We ran PBEsol on W2Si3C5 [R3m] and found that its length of lattice vector a is 3.095 Å and its c lattice constant is 40.59 Å.
When a neutral In vacancy (site 4 of 4) in In2GaAs2Sb [P3m1] (36-atom cell) is calculated with r2SCAN (remark: doubtful: the moment doesn't fit the electron count, so bands are partly filled on this k-mesh), the net μ_spin per cell is 0.589 μB and the maximum local spin moment is 0.133 μB.
When Ga substituting for Si in Mg2SiO4 [Fd-3m] (25% Ga) is calculated with PBEsol, the length of lattice vector a is 8.156 Å, the average distance from the dopant site to its 4 nearest neighbors is 1.856 Å and the relative variation of the volume per atom is 2.950 %.
When S_{As} in K3Li3PAs [R3m] (1 in 4) is calculated with PBEsol, the length of lattice vector a is 5.869 Å, the c lattice constant is 21.52 Å, the average distance from the dopant site to its 3 nearest neighbors is 2.327 Å and the relative variation of the volume per atom is -0.336 %.
We ran PBE on neutral V_{Si} in Sn2Ge5Si [R3m] (32-atom cell, from the pure elements) and found that its defect formation enthalpy ΔH_f is 1.27 eV.
When neutral V_{Nb} in TaNbC2 [R-3m] (28-atom cell, from the pure elements) is calculated with PET-MAD-S 1.6 (machine-learned potential), the defect formation enthalpy ΔH_f is 3.95 eV.
Measurements on CrSb (P63/mmc) find a volume of 19.88 Å³/atom (diffraction). We ran PBE on NiAs-type CrSb [P6_3/mmc] and found that its mean atomic volume is 20.6 Å^3/atom.
In experiments on InSe (P63/mmc), the band gap is 1.34 eV (as the energy of the lowest free exciton, at 17 K, by optical absorption, on a single crystal). When Sb_{Se} in beta-InSe [P6_3/mmc] (1 in 16) is calculated with PBE0, the computed largest spacing between adjacent energy levels near the Fermi level is 0.805 eV and the computed ε(lowest unoccupied) − ε(highest occupied) is 0.000 eV.
Experimentally, CdO (Fm-3m) has a Debye temperature of 255 K (NaCl structure, diffraction, neutral-atom scattering factors, X-ray Debye-Waller factors). When CdO [Fm-3m] is calculated with r2SCAN, the longitudinal wave velocity of the polycrystalline aggregate is 5.188 km/s, the v_t (polycrystal) is 2.551 km/s and the Debye characteristic temperature from elastic data is 362.5 K.
We ran r2SCAN on the (11-20) surface of InAlNSb [P3m1] (3.9 Å film) (remark: doubtful: it includes the strain energy of another functional's geometry) and found that its γ_surf is 0.20 J m-2.
When O1-CoO2 [P-3m1] is calculated with LDA, the magnetic moment is 0.24 Bohr magnetons per atom.
We ran MACE-MPA-0 (machine-learned potential) on TaNbN2 [Imm2] (remark: without LO-TO splitting) and found that its highest optical phonon frequency at Γ is 557 cm-1.
When the (100) surface of Si3GeSn2 [I-4m2] (8.3 Å film, hydrogen-capped) is calculated with PBEsol, the electron affinity χ is 3.66 eV.
We ran HSE06@PBE on neutral Cd_{Te} in Cd2SeTe [P-4m2] (32-atom cell) and found that its computed largest spacing between adjacent energy levels near the Fermi level is 1.120 eV and its computed ε(lowest unoccupied) − ε(highest occupied) is 1.120 eV.
When a (11-20)-oriented WC-type MoP surface (4.9 Å film) is calculated with optB86b-vdW (remark: doubtful), the density of states within about 0.2 eV of the Fermi energy is 0.390 states/eV per atom.
In the lab, NiFe (P4/mmm) shows a volume of 11.49 Å³/atom (diffraction). We ran PBEsol on L10 NiFe [P4/mmm] and found that its mean atomic volume is 10.8 Å^3/atom.